Simulation summary

Nb2GaC MAX phase (space group P63/mmc), -1.5% biaxial strain in the (0001) plane | hybrid DFT (HSE06) | softest optical mode frequency at q = 0 (negative if unstable): 83.67 cm^-1
CuInSiGeO6 (space group R3) | SG4 | mean density of states in a window of roughly ±0.4 eV centred on E$_{F}$: 0.645 states/eV per atom | energy relative to the composition-weighted average of CuInGe$_{2}$O$_{6}$ and CuInSi$_{2}$O$_{6}$ in their R3 forms: 6.210 meV/atom
MoB$_{4}$ (space group P6$_{3}$/mmc) | DFT (PBEsol) | volume: 8.1 Å^3/atom
VSe (space group P6$_{3}$/mmc), -2% uniaxial deformation along [0001] | DFT (r2SCAN) (remark: not the ground state) | softest optical mode frequency at q = 0 (negative if unstable): 151.8 cm^-1
Ti$_{5}$Nb (space group P$\bar{6}$2m) | hybrid DFT (HSE06) | computed E$_{g}$: 0.00 eV
Rb2AgAsF6 (space group Fm-3m) | DFT (r2SCAN) | softest optical mode frequency at q = 0 (negative if unstable): -45.02 cm^-1 | mean clamped-ion dielectric constant: 2.842 | static refractive index n(0) averaged over directions: 1.686 | birefringence Δn (n$_{e}$ − n$_{o}$): 0.000
ZrTi$_{3}$B$_{4}$ (space group Pmm2) | DFT (r2SCAN) | volume: 11.4 Å^3/atom
PbAg$_{2}$S$_{2}$ (space group P$\bar{3}$m1) | DFT-LDA (remark: doubtful: it includes the strain energy of another functional's geometry) | formation energy from the elements: -0.26 eV per atom
Ta$_{2}$NiAl$_{3}$ (space group P6$_{3}$/mmc) | EAM (force field) (remark: doubtful: it relaxed to a cell whose proportions differ from the given one's by over 8%) | softest optical mode frequency at q = 0 (negative if unstable): -63.48 cm^-1
Rb3KI4 (space group Cmmm) | DFT (PBEsol) | bulk elastic modulus: 11 GPa
BeMgCd$_{2}$Te$_{2}$Se$_{2}$ (space group Cmm2) | DFT (PBEsol) (remark: doubtful) | static relative permittivity: 10.2
LuSc$_{3}$O$_{6}$ (space group R3) | DFT (r2SCAN) (remark: doubtful) | directionally averaged hole effective mass (harmonic mean): 2.003 m₀
W$_{2}$Ru$_{6}$AlGa$_{3}$ (space group I4mm) | DFT (r2SCAN) | volume: 13.9 Å^3/atom
Sn3Si7 (space group I-4m2) | DFT (PBEsol) (remark: without LO-TO splitting) | highest phonon wavenumber at q = 0 (without LO–TO splitting): 461 cm^-1
Ta3WNi2 (space group Fmm2) | DFT (r2SCAN) | mean Ta–neighbor distance (15 nearest neighbors): 2.957 Å
Al3PAs2 (space group P3m1) | DFT (r2SCAN) | length of lattice vector a: 3.965 Å | c-axis lattice parameter: 9.713 Å | crystallographic density D$_{x}$: 3.287 g/cm^3 | ⟨d$_{NN}$⟩: 2.412 Å | minimum first-shell distance around As: 2.439 Å | largest As–ligand distance in the first coordination shell: 2.456 Å
AgMgZnGaS$_{4}$ (space group I$\bar{4}$) | DFT (PBEsol) | v$_{L}$ (polycrystal): 5.062 km/s | transverse sound velocity v$_{t}$ of the polycrystalline aggregate: 2.430 km/s | elastic-constant Debye temperature T$_{D}$: 295.5 K
CaPb2Te3 (space group Immm) | DFT (PBEsol) (remark: doubtful: it relaxed to a cell whose proportions differ from the given one's by over 8%) | computed E$_{g}$: 1.05 eV
NbIr (space group Cmcm) | DFT (PBEsol) | e-ph coupling constant: 0.707 | electron MFP at 300 K: 4.934 nm
AcAgOSe (space group P4/nmm) | WC | directionally averaged hole effective mass (harmonic mean): 0.360 m₀
Ba$_{3}$Sr$_{3}$O$_{2}$S$_{4}$ (space group Cm) | DFT-LDA (remark: doubtful: it includes the strain energy of another functional's geometry) | energy relative to the composition-weighted average of Ba$_{3}$OS$_{2}$ and Sr$_{3}$OS$_{2}$ in their P$\bar{3}$m1 forms: 19.22 meV/atom
Ni2GaAl (space group P63/mmc) | PBEsol+DMFT | max. long-lived d moment (PM state): 0.024 Bohr magnetons | maximum equal-time d-shell moment: 0.969 Bohr magnetons | mass enhancement m*/m: 1.209
paramontroseite VO2 (space group Pnma), +5.4% shear strain between [001] and [100] | TPSS | mean density of states in a window of roughly ±0.4 eV centred on E$_{F}$: 0.465 states/eV per atom | spin polarisation in the vicinity of the Fermi level: 97.23 % | largest single-site spin moment (m$_{max}$): 1.047 Bohr magnetons
KCuC$_{2}$ (space group P4/mmm) | hybrid DFT (HSE06) (remark: without LO-TO splitting) | highest phonon wavenumber at q = 0 (without LO–TO splitting): 2037 cm^-1 [measured: KCuC2 (P42/mmc): highest zone-centre phonon = 1959 cm⁻¹ (powder, Raman)]
tetragonal Na₄K₄SOSe₂ (space group I4mm) | LAK | formation energy from the elements: -1.26 eV per atom
Lu2WMo (space group P4mm), on the lattice of Sc2WMo | DFT (r2SCAN) | ⟨d$_{NN}$⟩: 2.789 Å | avg. NN distance at the Lu site (13 neighbors): 3.187 Å
KLaSrF$_{6}$ (space group P3) | PET-MAD-S 1.6 (machine-learned potential) (remark: doubtful) | bulk elastic modulus: 70 GPa
CdGaSbS (space group R3m) | HSE03 | computed E$_{g}$^dir: 0.705 eV
MgZnHg$_{4}$Se$_{4}$Te$_{2}$ (space group Cm) | HISS | computed E$_{g}$: 1.04 eV
TiCd2 (space group P4/nmm) | r²SCAN+rVV10 | volume: 19.3 Å^3/atom
AgInSe$_{2}$ (space group R$\bar{3}$m), -1.5% uniaxial deformation along [1$\bar{1}$00] | r²SCAN+rVV10 | computed E$_{g}$: 0.00 eV [measured: unstrained AgInSe2 (chalcopyrite, I-42d): band gap = 1.2 eV (298 K)]
YGaAl$_{3}$N$_{5}$ (space group Imm2), ε$_{biax}$ = +1.5% in the (100) plane, all other strains zero | DFT (PBEsol) | static relative permittivity: 11.1